Q: What does DFT-HSE06 give for Rh3IrMn2Ta2 (space group #69) (remark: doubtful: it relaxed to a cell whose proportions differ from the given one's by over 8%)?
A: The formation energy is -0.65 eV atom⁻¹.

Q: What does DFT (LDA) give for Zn2MgS2Se (space group #119)?
A: The VRH shear modulus G is 24.08 GPa, the modulus of elasticity (Hill average) is 65.48 GPa, the elastic modulus C11 is 119.8 GPa, the elastic modulus C12 is 44.63 GPa and the elastic modulus C13 is 68.30 GPa.

Q: What does DFT-PBEsol give for ZnSbS (space group #31)?
A: The lowest zone-center optical phonon frequency (negative if imaginary) is 38.30 cm⁻¹.

Q: What does DFT-r2SCAN give for Zn2CdSeTe2 (space group #119) (remark: without LO-TO splitting)?
A: The highest Γ-point phonon frequency is 193 cm⁻¹.

Q: What does DFT-HSE06 give for B3P2Sb (space group #44) (P = 6 GPa)?
A: The calculated E_gap is 1.15 eV.

Q: What does EAM (force field) give for CoW3 (space group #223)?
A: The frequency of the highest optical mode at Γ in the computed cell is 304.6 cm⁻¹.

Q: What does DFT-HSE06 give for BaSr3Ca2O6 (space group C2/m) (remark: doubtful: it includes the strain energy of another functional's geometry)?
A: The mixing energy relative to SrCaO2 and BaSrO2 in the P4/mmm structure is 3.524 meV atom⁻¹.

Task: estimate the AM05 result for Al3InAs3P (space group #6).
Answer: calculated E_gap 1.07 eV

Task: estimate the MGGAC result for SnMg2GeSe6 (space group #146).
Answer: calculated E_gap 1.04 eV

Q: What does DFT-PBEsol give for CsAuTe3 (space group C2/c)?
A: The formation energy is -0.40 eV atom⁻¹.

Task: estimate the PET-OMat-S (machine-learned potential) result for InIrNbLi (space group #216).
Answer: VRH shear modulus G 68.02 GPa, modulus of elasticity (Hill average) 177.9 GPa, elastic modulus C11 214.7 GPa, elastic modulus C12 123.9 GPa, elastic modulus C44 89.15 GPa and ν (Hill average) 0.308

Q: What does DFT-r2SCAN give for Zn3CdSe4 (space group #115) ((110) plane strained biaxially by +1.5%, remaining dimensions unchanged)?
A: The calculated Eg (direct) is 1.398 eV.
In experiments on Zn3CdSe4 (alloy, F-43m), the band gap is 2.46 eV (film, 15 K, photoluminescence).

Q: What does DFT-PBEsol give for BaCN2 (space group #12)?
A: The average volume per atom is 19.9 Å³/atom.

Q: What does HSEsol give for In2Cd2Zn3S8 (space group #22) (-1.2% equibiaxial strain in (001)) (remark: without LO-TO splitting)?
A: The highest Γ-point phonon frequency is 347 cm⁻¹.

Q: What does DFT-r2SCAN give for SnBaTe (space group #187)?
A: The average volume per atom is 36.6 Å³/atom.

Task: estimate the DFT-PBEsol result for wurtzite InSb (space group #186) (-4.5% equibiaxial strain in (0001)).
Answer: lowest zone-center optical phonon frequency (negative if imaginary) 24.47 cm⁻¹, average lattice thermal conductivity at room temperature 6.428 W m-1 K-1, κ_lat ⊥ c at room temperature 5.665 W m-1 K-1, c-axis κ_lat at room temperature 7.954 W m-1 K-1 and mean κ_lat of the monoisotopic crystal at room temperature 6.446 W m-1 K-1
Experimentally, unstrained InSb (F-43m) has a thermal conductivity of 16 W/(m K) (300 K, lattice part). Experimentally, unstrained InSb (cubic, F-43m) has a thermal conductivity of 0.17 W/(cm K) (300 K). Experimentally, unstrained InSb (sphalerite, F-43m) has a thermal conductivity of 16 W/(m K) (300 K).